DFT results

Calculations on ZrFe2Sb (space group P63/mmc) with r²SCAN (remark: not the ground state) yield a near-Fermi-level density of states (DOS, window half-width ≈ 0.2 eV) of 0.651 states/eV per atom, a spin polarisation of the electronic states near the Fermi level of -26.62 %, an isotropic shear modulus μ (Hill approximation) of 40.39 GPa, a Young's modulus (Voigt–Reuss–Hill average) of 108.7 GPa, a C11 of 173.9 GPa and a C12 of 127.7 GPa. With r²SCAN, we obtain for Ru4CoNi3 (space group Imm2) a near-Fermi-level density of states (DOS, window half-width ≈ 0.2 eV) of 1.048 states/eV per atom, a spin polarisation of the electronic states near the Fermi level of 8.52 %, an isotropic shear modulus μ (Hill approximation) of 108.8 GPa, a Young's modulus (Voigt–Reuss–Hill average) of 287.6 GPa, a largest local spin magnetic moment μ_spin of 1.782 μ_B and a ν_H of 0.322. Calculations on ordered WTe1.75S0.25 (space group Pm) with rVV10 yield a near-Fermi-level density of states (DOS, window half-width ≈ 0.4 eV) of 0.294 states/eV per atom. With SevenNet-0 (machine-learned potential), we obtain for W6CoPtNi4 (space group Amm2) (-4.5% biaxial strain in the (100) plane) a mean atomic volume of 13 Å3/atom. Calculations on MnFe5Ga4 (space group P4/mmm) (strained +1.12% in shear between [100] and [001]) with PBEsol+DMFT yield a long-time d-shell moment in the paramagnet (maximum over sites) of 2.225 μ_B and an instantaneous d-shell moment (maximum over sites) of 2.773 μ_B. Calculations on RuIr3 (space group Pm-3m) with HSE06 yield a computed band gap of 0.0 eV. Calculations on α-TeO2 (space group P41212) (+2% biaxial strain in the (001) plane) with PBEsol yield a mean atomic volume of 15 Å3/atom. When unstrained TeO2 (P41212) is measured, the volume is 14.70 Å³/atom (diffraction). With r²SCAN, we obtain for PtAu4Zn4 (space group I4/mmm) a formation enthalpy of -0.2 eV per atom.